Simulation summary

## Al3 Cu2 Ta3 (space group P3m1)
EAM (force field) results
volume: 17.6 Å³/atom

## theta-alumina
r²SCAN results
volume: 9.4 Å³/atom
experiment: volume = 9.37 Å³/atom (diffraction)

## Mo2 Nb1 (space group P3̄m1)
r²SCAN results
volume: 16.4 Å³/atom

## Fe2Co3 (space group R-3m)
GGA-PBEsol results
volume: 10.8 Å³/atom

## Hg1 S8 Sn2 Tl4 Zn1 (space group P2)
GGA-PBEsol results
volume: 26.3 Å³/atom

## HfZr5GaSb2 (space group Amm2)
PET-MAD-S 1.6 (machine-learned potential) results
volume: 22.0 Å³/atom

## CsRbAg6TeS3 (space group Cm)
HSE results
volume: 34.4 Å³/atom

## Ga1 In3 (space group Fmmm)
MACE-MPA-0 (machine-learned potential) results
volume: 25.1 Å³/atom

## Bi3SbSe2Te4 (space group Cm)
HSE06+D3 results
volume: 32.0 Å³/atom

## Co2 In1 Ta1 (space group Fm3̄m)
r²SCAN results
volume: 14.4 Å³/atom

## Co2 Cu2 Fe2 Ge3 Sn1 (space group Pmm2)
GGA-PBEsol results
volume: 13.1 Å³/atom

## La3 Mg3 Pd1 Pt2 (space group P6̄2m)
PET-MAD-S 1.6 (machine-learned potential) results
volume: 23.7 Å³/atom

## Fe1 Hf2 Se2 Ti1 Zr3 (space group Cm)
r²SCAN results
volume: 18.6 Å³/atom

## palladium metaarsenate (PdAs₂O₆) (space group P3̄1m)
r²SCAN results
volume: 10.5 Å³/atom

## Cu2 Ga1 In1 Se4 (space group I4̄)
GGA-PBEsol results
volume: 24.2 Å³/atom

## ZrS2 (space group R-3m)
vdW-DF3-opt1 results
volume: 22.7 Å³/atom

## Ag8 Al3 (space group C2/m)
MS1 results
volume: 16.3 Å³/atom

## Cu4ZnCdGe2S2Se6 (space group Cm)
r²SCAN results
volume: 21.6 Å³/atom

## Mn2 S4 Ti1 (space group C2/m)
GGA-PBEsol results
volume: 15.2 Å³/atom

## cobalt ditelluride (CoTe₂) (space group C2/m)
DFT-LDA results
volume: 21.2 Å³/atom
experiment: CoTe2 (Pnnm): volume = 21.60 Å³/atom (diffraction)

## Li3TaNb2Co3Al3 (space group Imm2)
GGA-PBEsol results
volume: 12.8 Å³/atom

## NbNi2Sn (space group Fm-3m)
GGA-PBEsol results
volume: 14.3 Å³/atom
experiment: volume = 14.74 Å³/atom (diffraction)

## Cs1 Rb1 S2 (space group Imm2)
MACE-MPA-0 (machine-learned potential) results
volume: 41.2 Å³/atom

## Ag2GeSSe2 (space group Cmc21)
PET-OMat-S (machine-learned potential) results
volume: 25.2 Å³/atom

## A15 V3Ge (space group Pm-3n)
r²SCAN results
volume: 13.3 Å³/atom
experiment: volume = 13.65 Å³/atom (diffraction)

## thallium hexafluorogermanate (Tl₂GeF₆) (space group Fm3̄m)
PET-MAD-S 1.6 (machine-learned potential) results
volume: 17.3 Å³/atom

## Cd3 S5 Zn2 (space group C2)
HSE results
volume: 23.1 Å³/atom

## Co3 Fe2 Mn4 Ni1 Pd2 (space group I4mm)
r²SCAN results
volume: 12.9 Å³/atom

## Hf3 Si8 Zr1 (space group Cm)
r²SCAN results
volume: 16.3 Å³/atom

## Be1 Te2 Zn1 (space group Pmc2₁)
HSE results
volume: 25.5 Å³/atom

## Au3 Co3 Cu1 Sc2 (space group Cm)
GGA-PBEsol results
volume: 14.7 Å³/atom

## B6 Nb2 V1 (space group R3̄m)
GGA-PBEsol results
volume: 8.7 Å³/atom